DFT results

We ran PBEsol on lanthanum aluminum oxide (LaAlO3) (space group P3m1) and found that its E_form is -2.86 eV/atom. Experimentally, La2Al2O6 (R-3c) has a formation enthalpy of -3588 kJ/mol (298 K).
When Cd3Zn3S5Se (space group P3m1) is calculated with LDA, the E_form is -0.74 eV/atom.
When PdSeTe (space group P3m1) is calculated with vdW-DF-cx (remark: doubtful: it includes the strain energy of another functional's geometry), the E_form is -0.31 eV/atom.
We ran PBEsol on manganese antimonide (MnSb) (space group P6_3/mmc) (started as Pnma) and found that its E_form is 0.00 eV/atom. As measured, it has a formation enthalpy of -27.2 kJ/mol (hexagonal, 298 K).
We ran LAK on NaHSeO4 (space group P21/c) (remark: doubtful: it includes the strain energy of another functional's geometry) and found that its E_form is -1.21 eV/atom. As measured, NaHSeO4 (phase not stated) has a formation enthalpy of -821.4 kJ/mol (298 K).
We ran PET-MAD-S 1.6 (machine-learned potential) on TaWMo2N4 (space group Pmm2) and found that its E_form is -0.59 eV/atom.
When terbium nickel silicide (TbNiSi) (space group Pnma) is calculated with PBE, the E_form is -0.80 eV/atom.
We ran rSCAN on LuSbAs (space group C2) (remark: doubtful: it includes the strain energy of another functional's geometry) and found that its E_form is -0.84 eV/atom.
We ran SevenNet-0 (machine-learned potential) on molybdenum niobium nitride (MoNb5N6) (space group Cmmm) and found that its E_form is -0.83 eV/atom.
When Sr4Bi2PN (space group Amm2) is calculated with LDA+SOC (remark: doubtful: it includes the strain energy of another functional's geometry), the E_form is -0.80 eV/atom.
We ran r2SCAN on willemite-II Si3N4 (remark: doubtful: it includes the strain energy of another functional's geometry) and found that its E_form is -1.22 eV/atom. Experiment gives Si3N4 (β, P63) a formation enthalpy of -827.8 kJ/mol, or -1.226 eV/atom.
We ran PBE on SiSn (space group Fm-3m) and found that its E_form is 0.38 eV/atom.
When Sc2Al3BN6 (space group Cm) is calculated with PET-OMat-S (machine-learned potential), the E_form is -1.27 eV/atom.
We ran PBEsol on LiIn3 intermetallic (space group Pm-3m) and found that its E_form is -0.17 eV/atom.
When zirconium titanium cobalt silicide (ZrTiCoSi2) (space group I-4m2) is calculated with PBE, the E_form is -0.61 eV/atom.
When ZnSiO3 (space group R32) is calculated with PBE (remark: doubtful: it includes the strain energy of another functional's geometry), the E_form is -1.97 eV/atom. Experimentally, ZnSiO3 (phase not stated) has a formation enthalpy of -1260 kJ/mol (298 K).
When magnesium zinc oxide (Mg2Zn3O5) (space group R3m) is calculated with PBEsol+D3, the E_form is -2.02 eV/atom.
When ScAuZn intermetallic (space group P6_3/mmc) is calculated with PET-MAD-S 1.6 (machine-learned potential), the E_form is -0.68 eV/atom.
We ran PET-OMat-S (machine-learned potential) on Ni4GeSi3 (space group Pm) and found that its E_form is -0.42 eV/atom.
We ran PBE+U on Cd2FeSiO5 (space group P4/nmm) and found that its E_form is -2.07 eV/atom.
We ran PBE on SiGe (space group P6_3/mmc) and found that its E_form is 0.35 eV/atom.
When nickel indium oxide (Ni2In2O5) (space group Cmc2_1) is calculated with PBE+U, the E_form is -1.50 eV/atom.
When In2Al3AsSb4 (space group Imm2) is calculated with MACE-MPA-0 (machine-learned potential), the E_form is -0.17 eV/atom.
When cobalt nickel silicide (CoNi3Si4) (space group Pm) is calculated with PBEsol (remark: doubtful: it includes the strain energy of another functional's geometry), the E_form is -0.60 eV/atom.
When hafnium tantalum silicide (HfTaSi4) (space group F222) is calculated with optB86b-vdW, the E_form is -0.48 eV/atom.
When ScCuOSe (space group Pmm2) is calculated with PBE, the E_form is -1.57 eV/atom.
We ran PBE on Pb5Sn2S5Se2 (space group R3m) and found that its E_form is -0.51 eV/atom.
We ran SevenNet-0 (machine-learned potential) on RuPdAl2 (space group P4/mmm) and found that its E_form is -0.89 eV/atom.
We ran PBE on cesium tantalum vanadium sulfide (Cs2TaVS6) (space group Fm-3m) and found that its E_form is -0.81 eV/atom.
We ran r2SCAN on cubic PbTiO3 (space group Pm-3m) and found that its E_form is -2.56 eV/atom. As measured, PbTiO3 (P4mm) has a formation enthalpy of -1191 kJ/mol, or -2.468 eV/atom (single crystal, 298 K, Knudsen effusion mass spectrometry with DSC heat capacities).
We ran AM05 on Pt5TlAs (space group P4/mmm) and found that its E_form is -0.14 eV/atom.
When cadmium titanium oxide (CdTiO3) (space group Pnma) is calculated with PBEsol, the E_form is -2.34 eV/atom. Measurements on CdTiO3 (α) find a formation enthalpy of -294.42 kcal/mol (298 K).